1. rhombohedral Zn3K4Sb3 in R3m: r2SCAN+rVV10 modulus of rigidity (G) 10.8 GPa, modulus of elasticity 27.9 GPa
2. hexagonal CaCO3 in P-62c: optB86b-vdW cell volume per atom 13 Å³/atom [experiment: CaCO3 (R-3c): volume 12.27 Å³/atom (diffraction)]